Computed values

Within DFT-r2SCAN, spinel O4Rh2Zn (on the lattice of MnRh2O4) is found to have a calculated band gap Eg of 1.29 eV. In the lab, unstrained O4Rh2Zn (spinel, Fd-3m) shows a band gap of 2.2 eV (approximate). Pb4SSe3 [No. 123] (-1.5% uniaxial strain along [001]) was studied in DFT-PBE, where its calculated band gap Eg equals 0.30 eV. AlCu2GaO4 [No. 164] was studied in DFT-PBEsol, where its calculated band gap Eg equals 1.36 eV. Experimentally, CuAl0.5Ga0.5O2 (alloy, R-3m) has a band gap of 2.84 eV (optical absorption). Within PBE0, TiO2 [P3121] (+0.5% uniaxial strain along [11-20]) is found to have a calculated band gap Eg of 5.83 eV. As measured, unstrained TiO2 (phase not stated) has a band gap of 3.2 eV (pure). Within PBE+D3(BJ), CsO [Immm] (at 1 GPa) is found to have a calculated band gap Eg of 1.77 eV. Within rev-vdW-DF2, HgRuP2 [R3m] is found to have a calculated band gap Eg of 0.00 eV. Within SCAN, NbTaSi2 [P4/mmm] is found to have a calculated band gap Eg of 0.00 eV. Within DFT-PBEsol, HfMo2N6W3 [No. 164] (-1% biaxial strain in the (0001) plane) is found to have a calculated band gap Eg of 0.00 eV. PbSi9 [No. 160] (at 6 GPa) was studied in DFT-r2SCAN, where its calculated band gap Eg equals 0.00 eV. Within HSE06@PBE, PbZrO3 [Amm2] (-3% biaxial strain in the (001) plane, other dimensions held) is found to have a calculated band gap Eg of 3.70 eV. Within DFT-r2SCAN, PbS5Sn4 [No. 139] (on the lattice of PbSn4Se5) (remark: doubtful: a control may not isolate what it is meant to, or may not be quite as described) is found to have a calculated band gap Eg of 0.28 eV. Within PBE+D3(BJ), GeN4Si2 [No. 6] is found to have a calculated band gap Eg of 3.43 eV. C2Si3Sn [No. 156] was studied in r2SCAN+rVV10, where its calculated band gap Eg equals 0.00 eV. Within DFT (LDA), F8FeMg3 [No. 65] is found to have a calculated band gap Eg of 0.00 eV. Within PBE0, HfS8Si2Zr [No. 119] is found to have a calculated band gap Eg of 3.30 eV. Within DFT (LDA), AsGaInP [No. 25] is found to have a calculated band gap Eg of 0.00 eV.